Calculated properties

| Compound | Space group | Case | Method | Remark | Result | expt. |
|---|---|---|---|---|---|---|
| MoMnPb2O6 | I4/m | - | HSE06 | doubtful | magnetic moment 0.3 Bohr magnetons per atom | - |
| SnPu3 | P4mm | under biaxial strain of +1.5% in the (100) plane | r²SCAN | - | mean atomic volume 27 Å3/atom | - |
| InN (indium(III) nitride) | P42/mnm | under biaxial strain of -1.5% in the (001) plane, other dimensions fixed | AM05 | - | calculated bandgap 0.0 eV | unstrained InN (P63mc): band gap 0.7 eV (300 K, direct) |
| PtGeS | Pca21 | - | MACE-MPA-0 (machine-learned potential) | - | bulk modulus B0 155 GPa | - |
| Pd5Co3 | P4/mmm | - | PET-OMat-S (machine-learned potential) | without LO-TO splitting | highest phonon wavenumber at q = 0 (without LO–TO splitting) 230 cm-1 | - |
| Ga4CuRu3 | R-3m | at 8 GPa | MS-PBEl | - | DOS within ~0.2 eV of EF 0.241 states/eV per atom | - |
| VTaNb3N5 | Cm | under biaxial strain of +1% in the (001) plane | PBEsol | doubtful: the average over energy may be far from the value at the Fermi level itself, and can even change the other way | DOS within ~0.2 eV of EF 0.141 states/eV per atom | - |
| AuAgZr6 | Pm-3 | - | r²SCAN | - | DOS within ~0.2 eV of EF 1.067 states/eV per atom | - |
| β-tellurium(IV) oxide | Pbca | - | LDA | - | calculated minimum direct energy gap 2.221 eV | optical gap 3.7 eV (optical absorption) |
| ScYS | P4/nmm | - | PBEsol | - | lowest optical phonon frequency at Γ (imaginary shown as negative) 138.2 cm-1 | - |
| Mn7SrO12 | Im-3 | - | AM05 | - | DOS within ~0.4 eV of EF 0.301 states/eV per atom; spin polarisation near the Fermi level 14.57 %; highest spin magnetic moment among all atomic sites 3.251 μ_B | - |
| MgHg3SSe3 | P3m1 | - | LDA | - | arithmetic mean of the Voigt and Reuss shear moduli 12.74 GPa; VRH Young's modulus 35.94 GPa; second-order elastic constant C11 94.36 GPa; second-order elastic constant C12 64.97 GPa; second-order elastic constant C13 50.61 GPa; second-order elastic constant C33 85.16 GPa | - |
| PtVSe2Te2 | P-3m1 | cell parameters taken from TaPtSe2Te2 | rVV10 | - | bulk modulus B0 29 GPa | - |
| TaNb9 | P4/mmm | +1% biaxial strain in the (001) plane | GFN1-xTB (tight binding) | - | mean atomic volume 19 Å3/atom | - |
| Ga8As7Sb | R3 | cell parameters taken from In8As7Sb | HSE06 | doubtful: the k-points may have missed a band edge, or a crossing of bands | calculated bandgap 0.3 eV | - |
| Rb2Li2ZrSe4 | C222 | - | r²SCAN | - | mean atomic volume 30 Å3/atom | - |
| Ga2Se2Te | I41md | under biaxial strain of -0.5% in the (100) plane | MS-PBEl | - | mean atomic volume 30 Å3/atom | unstrained Ga2Se2Te (I41md): volume 28.26 Å³/atom (diffraction) |
| BiIn5Ag2Ni2 | P3m1 | at 1 GPa | LDA | - | mean atomic volume 20 Å3/atom | - |
| ZnRb2GeSe4 | P42/mcm | - | r²SCAN | doubtful | hole effective mass (harmonic mean over directions) 0.913 mₑ | - |
| BiHfLaO6 | P312 | - | MACE-MPA-0 (machine-learned potential) | without LO-TO splitting | highest phonon wavenumber at q = 0 (without LO–TO splitting) 621 cm-1 | - |
| Zn3MgSr4Ge4 | Imm2 | - | SevenNet-0 (machine-learned potential) | - | mean atomic volume 26 Å3/atom | - |
| Hg2Cd3Se4Te | Imm2 | - | MACE-MPA-0 (machine-learned potential) | - | mean atomic volume 32 Å3/atom | - |
| SnSi3 | Pmmn | - | GFN1-xTB (tight binding) | - | mean atomic volume 24 Å3/atom | - |
| Ni4PtFe3 | C2/m | - | EAM (force field) | - | lowest optical phonon frequency at Γ (imaginary shown as negative) 88.40 cm-1 | - |